First-principles data

* Ga2HgPo4 (I-42m): PET-MAD-S 1.6 (machine-learned potential) (remark: without LO-TO splitting) highest Γ-point phonon frequency 198 1/cm
* ZnCu2RuY4 (R-3m): PBEsol (remark: without LO-TO splitting) highest Γ-point phonon frequency 175 1/cm
* Ba3Sr4 (I4/mmm): PBEsol (remark: without LO-TO splitting) highest Γ-point phonon frequency 97 1/cm
* GaCuTi4N2 (P-6m2): PBEsol (remark: without LO-TO splitting) highest Γ-point phonon frequency 614 1/cm
* Au9Mg2 (C2/m): SevenNet-0 (machine-learned potential) (remark: without LO-TO splitting) highest Γ-point phonon frequency 205 1/cm
* Ga4Co5Fe (P4/mmm): r2SCAN (remark: doubtful; without LO-TO splitting) highest Γ-point phonon frequency 303 1/cm
* RhZrHf4 (P4/mmm): PET-OMat-S (machine-learned potential) (remark: without LO-TO splitting) highest Γ-point phonon frequency 150 1/cm
* Ni5V (C2/m): MEAM (force field) (remark: without LO-TO splitting) highest Γ-point phonon frequency 443 1/cm
* PtNi2Cu5 (I4/mmm): MACE-MPA-0 (machine-learned potential) (remark: without LO-TO splitting) highest Γ-point phonon frequency 245 1/cm
* In2Au2La (I4/mmm): PBEsol (remark: without LO-TO splitting) highest Γ-point phonon frequency 158 1/cm
* ordered Cd0.2Hg0.8Te (I-4m2): PET-OMAD-S+D3(BJ) (machine-learned potential) (remark: without LO-TO splitting) highest Γ-point phonon frequency 157 1/cm [experiment: Cd0.2Hg0.8Te (alloy, F-43m): highest zone-centre phonon 153.7 cm⁻¹ (film, 30 K, far-infrared reflectivity)]
* CuBSe2 (Pna21): SevenNet-l3i5 (machine-learned potential) (remark: without LO-TO splitting) highest Γ-point phonon frequency 589 1/cm
* Cu4Ni2Ca (I4/mmm): PBEsol (remark: without LO-TO splitting) highest Γ-point phonon frequency 290 1/cm
* Zn3Hg2Se4Te (Imm2): PBEsol (remark: without LO-TO splitting) highest Γ-point phonon frequency 212 1/cm
* Pd4LaGe2 (P42/mnm): PBEsol (remark: without LO-TO splitting) highest Γ-point phonon frequency 232 1/cm
* WRu6Al5 (Cmmm): PBEsol (remark: without LO-TO splitting) highest Γ-point phonon frequency 352 1/cm
* CoRh (P4mm): PET-OMat-S (machine-learned potential) (remark: without LO-TO splitting) highest Γ-point phonon frequency 251 1/cm
* SnZn5Ca6 (Immm): PET-OMat-S (machine-learned potential) (remark: without LO-TO splitting) highest Γ-point phonon frequency 183 1/cm
* Au2Ni (I4/mmm): EAM (force field) (remark: without LO-TO splitting) highest Γ-point phonon frequency 193 1/cm
* Zr2MgN (R3m): PET-MAD-S 1.6 (machine-learned potential) (remark: without LO-TO splitting) highest Γ-point phonon frequency 496 1/cm
* InNb2Ti2 (C2/m): PBEsol (remark: without LO-TO splitting) highest Γ-point phonon frequency 222 1/cm
* ordered Cd0.2Hg0.8S (Cm): Stillinger-Weber (force field) (remark: without LO-TO splitting) highest Γ-point phonon frequency 360 1/cm
* Al5Ag4 (I4/mmm): PBEsol (remark: without LO-TO splitting) highest Γ-point phonon frequency 271 1/cm
* Ag2TeI6 (P-31m): rVV10 (remark: without LO-TO splitting) highest Γ-point phonon frequency 134 1/cm
* CoScGe (P-62m): r2SCAN (remark: without LO-TO splitting) highest Γ-point phonon frequency 309 1/cm
* CoFe6 (R-3m): PET-OMat-S (machine-learned potential) (remark: without LO-TO splitting) highest Γ-point phonon frequency 287 1/cm
* In3Ir2 (P-3m1): MACE-MPA-0 (machine-learned potential) (remark: without LO-TO splitting) highest Γ-point phonon frequency 168 1/cm
* stannite CdCu2GeS4: PET-OMat-S+D3(BJ) (machine-learned potential) (remark: without LO-TO splitting) highest Γ-point phonon frequency 376 1/cm [experiment: CdCu2GeS4 (Pmn21): highest zone-centre phonon 388 cm⁻¹ (powder, 295 K, micro-Raman)]
* RuLiRbF6 (P312): SevenNet-0 (machine-learned potential) (remark: without LO-TO splitting) highest Γ-point phonon frequency 542 1/cm
* VTiTa3C5 (I4mm): PET-OMAD-S (machine-learned potential) (remark: without LO-TO splitting) highest Γ-point phonon frequency 770 1/cm
* In2Ti2N (R-3m): PBEsol (remark: without LO-TO splitting) highest Γ-point phonon frequency 590 1/cm
* IrMg3Ca2 (P63/mmc): PET-OMat-S (machine-learned potential) (remark: without LO-TO splitting) highest Γ-point phonon frequency 344 1/cm